Calculated properties

- Ge9Si (space group R3m), +2.4% biaxial strain in the (0001) plane: LDA mean atomic volume 23 Å³ per atom
- NiPtGeSi (space group Pm): GGA-PBEsol mean atomic volume 14 Å³ per atom
- AuPd (space group Pm-3m): GGA-PBEsol mean atomic volume 16 Å³ per atom
- TaOS (space group Pmn2_1), at 6 GPa: GGA-PBEsol mean atomic volume 15 Å³ per atom
- ordered Si0.25Ge0.75O2 (space group C2), +1% uniaxial strain along [100]: r²SCAN mean atomic volume 15 Å³ per atom
- Heusler Pd2LiGe (space group Fm-3m): r²SCAN mean atomic volume 14 Å³ per atom
- AlGa2BP4 (space group Pm): GFN1-xTB (tight binding) mean atomic volume 19 Å³ per atom
- ordered GaSe0.5S0.5 (space group R3m): PBE+D3(BJ) mean atomic volume 23 Å³ per atom
- WTi (space group Cmmm), -3% uniaxial strain along [010]: EAM (force field) mean atomic volume 17 Å³ per atom
- InGa5Se6 (space group Cm): r²SCAN+D3(BJ) mean atomic volume 25 Å³ per atom
- Nb2ZrN3 (space group Immm): GGA-PBEsol mean atomic volume 11 Å³ per atom
- Al2AsP (space group P3m1), P3m1 order with 33% unlike pairs: GFN1-xTB (tight binding) mean atomic volume 21 Å³ per atom
- ordered Si0.5Sn0.5 (space group Fm-3m): SevenNet-0 (machine-learned potential) mean atomic volume 23 Å³ per atom
- Co2Mn3O5 (space group R-3m): GGA-PBE mean atomic volume 10 Å³ per atom
- TiWS4 (space group Imma), at 5 GPa: r²SCAN mean atomic volume 17 Å³ per atom
- Al2GaAs3 (space group P3m1): PBE+D3(BJ) mean atomic volume 23 Å³ per atom
- Mo (space group Im-3m): r²SCAN mean atomic volume 16 Å³ per atom [expt.: volume 15.57 Å³/atom (diffraction)]
- rock-salt LiI, -1% biaxial strain in the (001) plane: MACE-MPA-0+D3(BJ) (machine-learned potential) mean atomic volume 25 Å³ per atom [expt.: unstrained LiI (Fm-3m): volume 27.00 Å³/atom (diffraction)]
- InGa2N3 (space group P-3m1): GGA-PBEsol mean atomic volume 10 Å³ per atom
- VYO3 (space group Imma), -2% uniaxial strain along [010]: GGA-PBEsol mean atomic volume 11 Å³ per atom [expt.: unstrained VYO3 (Pnma): volume 11.14 Å³/atom (diffraction)]
- K3Ag3Bi2 (space group P-6m2): r²SCAN mean atomic volume 32 Å³ per atom
- Sr2NaSiI (space group P4mm): r²SCAN mean atomic volume 43 Å³ per atom
- Mo2W (space group Fmmm): rev-vdW-DF2 mean atomic volume 16 Å³ per atom
- ordered Si0.5Ge0.5 (space group Iba2), +2.4% biaxial strain in the (001) plane: MACE-MPA-0 (machine-learned potential) mean atomic volume 20 Å³ per atom